DFT results

F6 Li1 Na5 (C2/m) (-1.5% [100] uniaxial strain) was studied in PBEsol, where its theoretical bandgap equals 6.2 eV.

N3 Nb1 Ta2 (R32) ((10-10) biaxial strain, ε = -0.8%) was studied in r2SCAN, where its atomic volume equals 11 Å^3/atom.

Hf3 S5 Se1 (P3m1) was studied in PBE+D3(BJ), where its theoretical Eg^dir equals 1.323 eV. In the lab, Hf3 S5 Se1 (alloy, P-3m1) shows a band gap of 1.73 eV (300 K, optical absorption edge).

Within PBE+D3(BJ), Ga4 S1 Se1 Te2 (P3m1) is found to have an incompressibility of 30 GPa.

Within PBEsol, tantalum carbide (TaC) (P-6m2) (at the lattice parameters of TaN) is found to have an incompressibility of 393 GPa. Measurements on unstrained TaC (Fm-3m) find a bulk modulus of 330 GPa (298 K, isothermal).

N3 Ta2 V1 (P-6) was studied in r2SCAN+rVV10, where its atomic volume equals 11 Å^3/atom.

Within PBEsol, Co3 Ru3 Ta1 Ti1 (P4mm) ((001) biaxial strain, ε = -2%) is found to have a density of electronic states g(E) within roughly 0.2 eV on either side of the Fermi level of 1.143 states/eV per atom, an energy difference ΔE with respect to the unstrained lattice of 11.77 meV per atom and an avg. in-plane stress (+ = tension) of -7.389 GPa.

Within r2SCAN, Al3 Ir1 Nb1 Ru4 Ti1 (Amm2) ((100) biaxial strain, ε = -1.5%) (remark: doubtful) is found to have a density of electronic states g(E) within roughly 0.2 eV on either side of the Fermi level of 0.356 states/eV per atom.

Within PBE, AgAuO (Cmme) is found to have a theoretical bandgap of 0.5 eV.

Nb1 Si2 Ti1 (P-6m2) was studied in PBE, where its lowest ω_opt(Γ) (< 0 if imaginary) equals 145.3 1/cm.

Mo1 S2 Se2 V1 (P3m1) ((0001) biaxial strain, ε = +2.4%) was studied in LDA, where its total magnetic moment per atom equals 0.1 Bohr magnetons per atom.

Within PBE, Ag1 Au1 Cu2 Sn2 (I4mm) ((100) biaxial strain, ε = +2%) is found to have an atomic volume of 19 Å^3/atom.